Formula; Symmetry; System; Functional; Remark; Result; experimental value
B3 AlAs; -; +0.75% biaxial strain in the (001) plane; GGA-PBEsol; -; "softest optical mode frequency at q = 0 (negative if unstable) 349.4 cm⁻¹; direction-averaged optical dielectric constant 9.624"; unstrained AlAs (zincblende, F-43m): electronic permittivity 8.18
cubic perovskite SnPbO3; Pm-3m; at 5 GPa; GW (G₀W₀@LDA); -; computed band gap 3.45 eV; SnPbO3 (Fd-3m) at ambient pressure: band gap 2.8 eV (powder, UV-vis diffuse reflectance)
NbAs; I41md; +3.6% uniaxial strain along [001]; GGA-PBE; -; average volume per atom 18.0 Å^3/atom; unstrained NbAs (I41md): volume 17.39 Å³/atom (diffraction)
Al2Cu4AgNi; R3m; +1.6% uniaxial strain along [11-20]; PET-OMat-S (machine-learned potential); -; average volume per atom 13.0 Å^3/atom; -
Al3Ag2Co; P3m1; spins ferromagnetic; GGA-PBEsol; -; average volume per atom 15.0 Å^3/atom; -
Hf3Si3N8; Pm; -; HSE06@PBE; -; computed band gap 3.55 eV; -
Ge5Si9; R3m; -; GFN1-xTB (tight binding); -; average volume per atom 22.8 Å^3/atom; -
NbTl3Se4; I-43m; -; GGA-PBE; -; static dielectric constant 22.6; -
HfZr2TiS8; Amm2; -; vdW-DF; doubtful: it relaxed to a cell whose proportions differ from the given one's by over 8%; average volume per atom 25.0 Å^3/atom; -
WO3; Pm-3m; +1.2% uniaxial strain along [111]; GGA-PBE; -; average volume per atom 14.1 Å^3/atom; unstrained WO3 (P21/c): volume 13.22 Å³/atom (diffraction)
o-HfO2; Pca21; +1% uniaxial strain along [100]; MACE-MPA-0 (machine-learned potential); -; average volume per atom 11.3 Å^3/atom; unstrained HfO2 (P21/c): volume 11.53 Å³/atom (diffraction)
Ag3CuNi2Sn2; Pm; -; r²SCAN; -; "length of lattice vector a 5.152 Å; unit cell dimension b 4.442 Å; lattice parameter c 5.573 Å; D_calc 9.664 g/cm^3; average nearest-neighbor distance 2.669 Å; angle between the a and c axes of the conventional cell 91.64 deg"; -
Al4GaP5; R3m; -; GGA-PBEsol; -; bulk modulus B0 87 GPa; -
K5SnAs3; P21/c; +1% biaxial strain in the (001) plane, other dimensions held; mBJ; -; electron effective mass 0.38 m₀; -
VCsBr3; P63/mmc; spins alternating (0001) planes; PW91; -; net magnetization 0.00 μ_B/atom; -
NbHf2Sc; Pmm2; -2% biaxial strain in the (001) plane; GGA-PBEsol; -; average volume per atom 20.4 Å^3/atom; -
Hf2SrBaO6; P4/mmm; P4/mmm order with 67% unlike pairs; GGA-PBEsol; -; "length of lattice vector a 4.126 Å; lattice parameter c 8.247 Å; D_calc 8.018 g/cm^3; average nearest-neighbor distance 2.232 Å"; -
InCo4Ge3; R3; -; MACE-MPA-0 (machine-learned potential); -; enthalpy of formation -0.07 eV/atom; -
Al5Cu3Pt2; P4/mmm; +0.75% biaxial strain in the (001) plane; DFT-LDA; doubtful; electronic DOS in a window of about ±0.2 eV centered on the Fermi energy 0.319 states/eV per atom; -
Fe2Cs2Cl3I3; Cm; -; LAK; -; net magnetization 0.80 μ_B/atom; -
Na2S3; Cmc21; -; GGA-PBEsol; -; computed Eg^dir 1.305 eV; -
Hf4Si3Ge; P2/m; -; GGA-PBE; -; average distance from the Hf site to its 12 nearest neighbors 2.983 Å; -
ZnNaP; P63mc; -; BLYP; -; softest optical mode frequency at q = 0 (negative if unstable) 28.54 cm⁻¹; -
TiTa3C4; Pmmm; -; GGA-PBE; -; average volume per atom 11.0 Å^3/atom; -
Sn5SSe4; R-3m; -1% biaxial strain in the (0001) plane; PET-OMAD-S (machine-learned potential); -; average volume per atom 25.6 Å^3/atom; -
HfZr2SiSe8; R3m; at 4 GPa; GGA-PBEsol; -; "length of lattice vector a 4.868 Å; lattice parameter c 35.05 Å; D_calc 7.068 g/cm^3; average nearest-neighbor distance 2.622 Å; average distance from the Si site to its 8 nearest neighbors 2.759 Å"; -
ZnPbS2; P3m1; -; GGA-PBE; -; "D_calc 5.181 g/cm^3; average nearest-neighbor distance 2.488 Å; length of lattice vector a 3.952 Å; lattice parameter c 7.977 Å; average distance from the Zn site to its 4 nearest neighbors 2.395 Å"; -
Al2CS; P3m1; -; SCAN; -; directionally averaged hole effective mass (harmonic mean) 0.541 m₀; -
NbHfSr2O6; P4/mmm; -; SevenNet-0 (machine-learned potential); without LO-TO splitting; ω_max(Γ) 679 cm⁻¹; -
MoTiS4; P-6m2; +1.5% uniaxial strain along [1-100]; PBE+D3(BJ); -; average volume per atom 17.9 Å^3/atom; -
Cu2CdO3; P3m1; -; MACE-MPA-0 (machine-learned potential); -; softest optical mode frequency at q = 0 (negative if unstable) 16.70 cm⁻¹; -
WGePt; I4mm; on the lattice of WGeSi; GGA-PBE; -; "average nearest-neighbor distance 2.664 Å; average distance from the Pt site to its 10 nearest neighbors 2.690 Å"; -